Calculated properties

Within MACE-MPA-0 (machine-learned potential), Pt<sub>3</sub>Ni<sub>4</sub>Ge<sub>3</sub>Si (No. 156) is found to have a formation energy of -0.32 eV/atom.
Ge<sub>2</sub>N<sub>2</sub>O (No. 44) was studied in DFT (PBEsol), where its volume equals 13.8 Å³/atom. When Ge2N2O (Cmc21) is measured, the volume is 13.68 Å³/atom (diffraction).
Within MACE-MPA-0 (machine-learned potential), Cd<sub>2</sub>InAsO<sub>2</sub> (No. 139) is found to have a volume of 18.2 Å³/atom.
Within DFT (PBE), ordered CdTe<sub>0.75</sub>Se<sub>0.25</sub> (No. 221) is found to have a volume of 27.8 Å³/atom.
Within HSE06@PBE, Cs<sub>2</sub>Ge<sub>2</sub>Cl<sub>3</sub>Br<sub>3</sub> (No. 8) is found to have a calculated smallest direct gap of 1.285 eV.
brunogeierite (GeFe<sub>2</sub>O<sub>4</sub>) was studied in DFT (PBEsol) (remark: doubtful: it includes the strain energy of another functional's geometry), where its formation energy equals -1.32 eV/atom.
PtNiGe (No. 119) was studied in DFT (PBE), where its formation energy equals -0.29 eV/atom.
Within DFT (LDA), Ta<sub>6</sub>AgAl (No. 200) ((001) in-plane biaxial strain of +1.5%) is found to have a density of 14.80 g/cm³, a mean distance to the nearest neighbour of 2.634 Å, a shortest distance from Al to its first shell of neighbours of 2.849 Å, a longest distance from Al to its first shell of neighbours of 2.898 Å and a strain normal to the (001) plane of -1.004 %.
Within HSE06@PBE, rutile-type silicon dioxide is found to have a calculated band gap of 7.17 eV. As measured, SiO2 (P42/mnm) has an optical gap of 8.75 eV (single crystal, 290 K, optical absorption threshold).
Within DFT (LDA), Mo<sub>3</sub>VS<sub>7</sub>Se (No. 156) ((0001) in-plane biaxial strain of -1%) is found to have a net magnetic moment of 0.00 μB/atom.
Within DFT (PBE), WRuN (No. 119) is found to have a density of states within about 0.2 eV of the Fermi level of 0.753 states/eV per atom.
In2AlAs2Sb (P3m1) (-1.6% biaxial strain in the (0001) plane) was studied in MACE-MPA-0 (machine-learned potential) (remark: without LO-TO splitting), where its highest zone-center phonon frequency equals 324 cm-1.
dicopper oxide (No. 224) was studied in DFT (PBEsol), where its lowest optical phonon at the zone centre (negative if imaginary) equals 52.98 cm⁻¹.
NbHfPb2O6 (P4/mmm) (P4/mmm ordering, 33% unlike pairs) was studied in AM05 (remark: doubtful: it includes the strain energy of another functional's geometry), where its energy relative to the Fm-3m order equals -4.532 meV/atom.
Within DFT (PBE), NiHgPb4 (I422) is found to have a volume of 26.2 Å³/atom.
SrCaAu4As4 (C2/m) was studied in DFT (PBEsol), where its calculated band gap equals 0.00 eV.
Within SevenNet-l3i5 (machine-learned potential), RhCoIr<sub>2</sub> (No. 12) (remark: not the ground state; without LO-TO splitting) is found to have a highest zone-center phonon frequency of 242 cm-1.
Within DFT (PBE), YInN<sub>2</sub> (No. 129) ((001) in-plane biaxial strain of -0.75%) (remark: without LO-TO splitting) is found to have a highest zone-center phonon frequency of 567 cm-1.
Within PET-OMat-S+D3(BJ) (machine-learned potential), MgCdCu4Si2Se8 (Pm) is found to have a formation energy of -0.41 eV/atom.
Within PET-OMAD-S (machine-learned potential), fluorite calcium difluoride (under uniaxial strain of +1.5% in the [110] direction, other dimensions fixed) is found to have a lowest optical phonon at the zone centre (negative if imaginary) of 234.9 cm⁻¹.
Within r2SCAN+rVV10, PdPtNi<sub>2</sub> (No. 10) is found to have a density of states within about 0.2 eV of the Fermi level of 0.630 states/eV per atom, a mean Fermi velocity of 4.549 10⁵ m/s, a spin polarisation near the Fermi level of -46.99 % and a largest spin moment on one atom of 1.025 μB.
A two-dimensional crystal of zirconium(IV) sulfide (lattice fixed to that of ZrSe<sub>2</sub>) was studied in DFT (PBEsol), where its electron affinity equals 5.95 eV.
Within PET-OMat-S (machine-learned potential), calcium thioaluminate (No. 227) is found to have a bulk modulus of 70 GPa.
Within SevenNet-l3i5 (machine-learned potential), MoHfCN (No. 160) is found to have a formation energy of -0.76 eV/atom.